HfPdCu (space group I4mm), (110) surface, 11.9 Å film by HISS → calculated band gap E_g 0.00 eV
WPt₂Ge₃ (space group Pmc2₁), (110) face, 10.1-Å-thick slab by HSE12s → calculated band gap E_g 0.00 eV
TiTe₂ (space group P6₃mc), nanosheet, 2 layers thick by r2SCAN+D3(BJ)-ATM+SOC → calculated band gap E_g 0.00 eV; vs measured: bulk TiTe2 (P-3m1): band gap 0 eV (metallic, no gap)
ordered HfS₁.₄Se₀.₆ (space group Cm), nanosheet, 2 layers thick by HSE06+D3(BJ) → calculated band gap E_g 1.66 eV
Zr₃Ta₂C₅ (space group C2/m), (100) face, 18.7-Å-thick slab by HSEsol → calculated band gap E_g 0.00 eV
BaTiV2O8 (space group C2/m) by HSE06 → calculated band gap E_g 3.87 eV
MoRhCo₂ (space group P3m1) by LDA → calculated band gap E_g 0.00 eV
BaPd₂Sn₂ (space group P4/nmm), (100) face, 7.1-Å-thick slab by GGA-PBEsol → calculated band gap E_g 0.00 eV
Sc₄RhGa₃ (space group P4/mmm), (110) face, 4.7-Å-thick slab by r²SCAN → calculated band gap E_g 0.00 eV
Hf₅VRu₄ (space group P4/mmm), (110) face, 6.8-Å-thick slab by HSE06 → calculated band gap E_g 0.00 eV
Ir₃Ni (space group P4/mmm) by r2SCAN-L → calculated band gap E_g 0.00 eV
Cu₃Al₄ (space group R3̄m) by r2SCAN+D3(BJ) → calculated band gap E_g 0.00 eV
Pd4Ge (space group Cmmm) by HSE06 → calculated band gap E_g 0.00 eV
ScZr₃In₃ (space group P6₃/m), (0001) face, 12.2-Å-thick slab by HSE06 → calculated band gap E_g 0.00 eV
ZrPdIn2 (space group Cmcm), (001) surface, 13.9 Å film by HISS → calculated band gap E_g 0.00 eV
SnTe (space group Pnma), nanosheet, 1-layer-thick film by HSE06 → calculated band gap E_g 1.10 eV; vs measured: SnTe (ferroelectric distorted rock salt, 1 unit cell thick, Fm-3m): band gap 1.5 eV (few layers, film, 0.63 nm, (001) face, 4.7 K, scanning tunneling spectroscopy)
CsRbMgI4 (space group I4mm) by DSH → calculated band gap E_g 4.78 eV
K₄HgP₂ (space group R3̄m), (112̄0) face, 8.4-Å-thick slab by WC → calculated band gap E_g 0.42 eV
Cu₃Si (space group P6₃/mmc), (0001) face, 6.1-Å-thick slab by LDA → calculated band gap E_g 0.00 eV
Mg₄TiPt₅ (space group P4/mmm) by r2SCAN+SOC → calculated band gap E_g 0.00 eV
NiAl₆ (space group R3̄) by PBEsol+DMFT → calculated band gap E_g 0.00 eV
Sr2Cu3O5 (space group Cmmm) by HSE06 → calculated band gap E_g 0.00 eV
VNi7 (space group Amm2) by N12 → calculated band gap E_g 0.00 eV
Na₂PtS₂ (space group Immm), (010) face, 9.9-Å-thick slab by HISS+SOC → calculated band gap E_g 1.29 eV